DFT results

At the r2SCAN level, AuNi$_4$In [Cmmm] shows an electronic density of states near the Fermi level (within about 0.2 eV) of 1.232 states/eV per atom, a shear modulus (VRH average) of 50.24 GPa, a VRH-averaged elastic modulus E of 137.7 GPa, a VRH Poisson's ratio of 0.371, an aggregate compressional wave velocity V$_P$ of 4.595 km s⁻¹ and a polycrystalline transverse sound velocity of 2.082 km s⁻¹. According to vdW-DF-cx, Ni4CuAl3 [Pmmm] has an electronic density of states near the Fermi level (within about 0.2 eV) of 0.588 states/eV per atom. According to N12-SX, TiNi2Pt [P4/mmm] (remark: doubtful: the average over energy may be far from the value at the Fermi level itself, and can even change the other way) has an electronic density of states near the Fermi level (within about 0.2 eV) of 0.152 states/eV per atom. According to LDA, CrCoPd$_6$ [P4/mmm] (remark: not the ground state) has an electronic density of states near the Fermi level (within about 0.2 eV) of 1.911 states/eV per atom, a spin polarisation in the vicinity of the Fermi level of -9.52 % and a max. atomic spin moment m$_s$ of 2.698 μB. At the r2SCAN level, D019 Fe3Ga [P63/mmc] shows an electronic density of states near the Fermi level (within about 0.2 eV) of 0.498 states/eV per atom, a spin polarisation in the vicinity of the Fermi level of -31.64 % and a max. atomic spin moment m$_s$ of 2.508 μB. In experiments on Fe3Ga (Fm-3m), the ordered moment is 2.5 μB (for Fe). At the r2SCAN level, Ca$_2$Ni$_3$CuSnSi [P3m1] shows an electronic density of states near the Fermi level (within about 0.2 eV) of 0.508 states/eV per atom, a shear modulus (VRH average) of 36.88 GPa, a VRH-averaged elastic modulus E of 94.62 GPa, an elastic stiffness constant C$_{11}$ of 186.1 GPa, an elastic stiffness constant C$_{12}$ of 74.39 GPa and an elastic stiffness constant C$_{13}$ of 21.94 GPa. According to LDA, Ta$_3$MoCo$_2$Cu$_2$ [P4mm] has an electronic density of states near the Fermi level (within about 0.2 eV) of 1.079 states/eV per atom, a spin polarisation in the vicinity of the Fermi level of -2.39 % and a max. atomic spin moment m$_s$ of 0.420 μB. At the MS2 level, Pb$_2$BiTaO$_6$ [P4/mmm] (at 4 GPa) shows an electronic density of states near the Fermi level (within about 0.2 eV) of 0.198 states/eV per atom. According to PBEsol, Rh$_5$Al$_3$ [Cmmm] (+2% biaxial strain in the (010) plane) has an electronic density of states near the Fermi level (within about 0.2 eV) of 0.691 states/eV per atom, an elastic strain energy of 10.93 meV atom⁻¹ and an average in-plane normal stress (+ tensile, − compressive) of 6.145 GPa. According to PBEsol, CV$_2$ [P$\bar{3}$m1] (+2.4% uniaxial strain along [0001]) has an electronic density of states near the Fermi level (within about 0.2 eV) of 0.504 states/eV per atom, a ⟨v$_F$⟩ of 2.076 10⁵ m/s, an elastic strain energy of 7.811 meV atom⁻¹ and an applied uniaxial stress (σ > 0 for tension) of 9.800 GPa. At the BEEF-vdW level, Mg$_3$Y$_2$Co$_2$ [Cmmm] (+1.2% shear strain between [100] and [010]) shows an electronic density of states near the Fermi level (within about 0.2 eV) of 0.758 states/eV per atom, an elastic strain energy of 0.322 meV atom⁻¹ and a shear component of the stress tensor of 0.395 GPa. At the PBEsol level, ZrNbVN3 [Imm2] (-2.4% biaxial strain in the (001) plane, other dimensions held) shows an electronic density of states near the Fermi level (within about 0.2 eV) of 0.511 states/eV per atom, a max. atomic spin moment m$_s$ of 0.019 μB, an elastic strain energy of 25.80 meV atom⁻¹ and an average in-plane normal stress (+ tensile, − compressive) of -17.90 GPa. According to GAM, ZnAuAlTe4 [I-4] has an electronic density of states near the Fermi level (within about 0.2 eV) of 0.821 states/eV per atom. According to r2SCAN, Rb$_2$Al$_2$PbSn [P4mm] (remark: doubtful) has an electronic density of states near the Fermi level (within about 0.2 eV) of 0.163 states/eV per atom. According to r2SCAN, TaW$_7$ [C2/m] has an electronic density of states near the Fermi level (within about 0.2 eV) of 0.349 states/eV per atom, a shear modulus (VRH average) of 147.3 GPa, a VRH-averaged elastic modulus E of 380.6 GPa, a ΔE (vs. Immm phase) of -0.58 meV atom⁻¹, a VRH Poisson's ratio of 0.292 and an aggregate compressional wave velocity V$_P$ of 5.147 km s⁻¹. At the LDA level, In$_4$BN$_4$As [R3m] (at 1 GPa) shows an electronic density of states near the Fermi level (within about 0.2 eV) of 0.190 states/eV per atom.